DFT results

strontium copper arsenide SrCu2As2 (I4/mmm), Li replacing Cu, 1 of 10 replaced
functional: LDA
remark: doubtful: it includes the strain energy of another functional's geometry
energy of substitution: -1.06 eV

Ni3Fe intermetallic, (111)-cut slab, about 10 Å thick, with palladium in place of the outermost nickel
functional: PBE
density of states within about 0.2 eV of the Fermi energy: 0.815 states/eV per atom
maximum spin magnetic moment on a single atom: 3.021 Bohr magnetons

anti-CdCl2-type cesium oxide(11-20) surface (R-3m), 8.2 Å thick film
functional: LDA
calculated direct band gap: 0.831 eV
observed: bulk Cs2O (R-3m): smallest direct gap = 2.2 eV (powder, 4.2 K, optical absorption)

nickel phosphorus trisulfide (C2/m), neutral S-on-P antisite defect, supercell size: 30 atoms, reference: pure elements
functional: PBE+D3(BJ)
formation enthalpy: 2.00 eV

CSi3 (R-3m), P substituting for C, 1 in 8
functional: vdW-DF-cx
density of states within about 0.4 eV of the Fermi energy: 0.166 states/eV per atom

tungsten molybdenum sulfide W2MoS6 (Cm)
functional: PET-MAD-S 1.6+D3(BJ) (machine-learned potential)
volume: 17.8 A^3/atom

iron monoantimonide(10-10) surface (P6_3/mmc), 3.4 Å thick film
functional: PBEsol
density of states within about 0.2 eV of the Fermi energy: 1.182 states/eV per atom
spin polarization near the Fermi level: -84.09 %
maximum spin magnetic moment on a single atom: 2.337 Bohr magnetons

rutile vanadium dioxide(100) surface (P4_2/mnm), 11.5 Å thick film
functional: PBE
density of states within about 0.2 eV of the Fermi energy: 0.458 states/eV per atom
spin polarization near the Fermi level: 97.96 %
maximum spin magnetic moment on a single atom: 1.278 Bohr magnetons